First-principles data

When BaRaCaSO$_{6}$ (space group F$\bar{4}$3m) is calculated with r2SCAN+D3(BJ) (remark: doubtful), the orientationally averaged effective hole mass (harmonic average) is 2.316 m₀. We ran TM on rocksalt InN (-0.5% uniaxial strain parallel to [111]) and found that its volume is 13 Å³ per atom. When unstrained InN (P63mc) is measured, the volume is 15.39 Å³/atom (diffraction). We ran DFT-PBEsol on Na$_{2}$ZnSiSe$_{4}$ (space group I$\bar{4}$) and found that its softest optical mode frequency at q = 0 (negative if unstable) is 46.63 cm-1, its one-third of the trace of the high-frequency dielectric tensor is 5.413, its mean long-wavelength refractive index is 2.327 and its optical anisotropy Δn (n$_{e}$ − n$_{o}$) is -0.017. When AlSiP (space group P3m1) (-4.5% uniaxial strain along [0001]) is calculated with DFT (LDA), the volume is 19 Å³ per atom. When BaSrZn$_{2}$In$_{2}$ (space group P$\bar{3}$m1) is calculated with DFT-HSE06, the calculated band gap is 0.0 eV. When rhombohedral KNbO$_{3}$ (space group R3m) (under biaxial strain of +1.6% in the (11$\bar{2}$0) plane) is calculated with PET-OMat-S+D3(BJ) (machine-learned potential), the volume is 14 Å³ per atom. Experiment gives unstrained KNbO3 (P4mm) a volume of 12.98 Å³/atom (diffraction). We ran DFT-r2SCAN on MgZr3N (space group Pm-3m) and found that its volume is 18 Å³ per atom. We ran DFT-PBEsol on MgAl2SeSTe2 (space group P1, No. 1) and found that its calculated min. direct gap is 1.894 eV.